Computed values

Compound	Symmetry	System	measured	Theory	Remark	Result
AlPt₂	Pnma, No. 62	platinum 4f core state, reference: platinum, in space group 225	-	r2SCAN	-	binding energy from the Fermi level 71.68 eV; binding energy shift 0.61 eV; initial state part of the shift 0.03 eV; screening part of the shift 0.58 eV
SrLaAl3O7	Cmm2	at 300 K	-	r2SCAN	-	lattice thermal conductivity (a) 3.0 W/(m K); lattice thermal conductivity (b) 3.4 W/(m K); lattice thermal conductivity (c) 3.4 W/(m K)
Sr₂GeSe₂S₂	Ama2, No. 40	-	-	r²SCAN+rVV10	-	isochoric specific heat at 298 K 0.347 J/(g K)
MoTaN	P4/nmm, No. 129	n-type conduction	-	HSE06 + spin-orbit coupling	-	Seebeck coefficient at 600 K (doping 1e+18 per cm³) 5 μV/K; Seebeck coefficient at 600 K (doping 1e+19 per cm³) 5 μV/K; Seebeck coefficient at 600 K (doping 1e+20 per cm³) 6 μV/K; Seebeck coefficient at 600 K (doping 1e+21 per cm³) 10 μV/K
Sb₄Se₃	R3̄m, No. 166	n-type conduction	-	HSE06 + spin-orbit coupling	-	Seebeck coefficient at 300 K (doping 1e+18 per cm³) 30 μV/K; Seebeck coefficient at 300 K (doping 1e+19 per cm³) -130 μV/K; Seebeck coefficient at 300 K (doping 1e+20 per cm³) -103 μV/K; Seebeck coefficient at 300 K (doping 1e+21 per cm³) -24 μV/K
Pb2CrO5	C2/m	-	formation enthalpy -1172 kJ/mol (298.15 K, acid solution calorimetry)	r2SCAN	-	energy of formation -1.67 eV/atom
FeY₂O₅	Pnma, No. 62	-	-	r²SCAN+U	without LO-TO splitting	top optical phonon 727 cm-1
tetragonal Rh₂CuO₄	-	-	-	r2SCAN	-	mean phonon frequency (Cu) 139 cm-1; mean phonon frequency (Rh) 247 cm-1; mean phonon frequency (O) 472 cm-1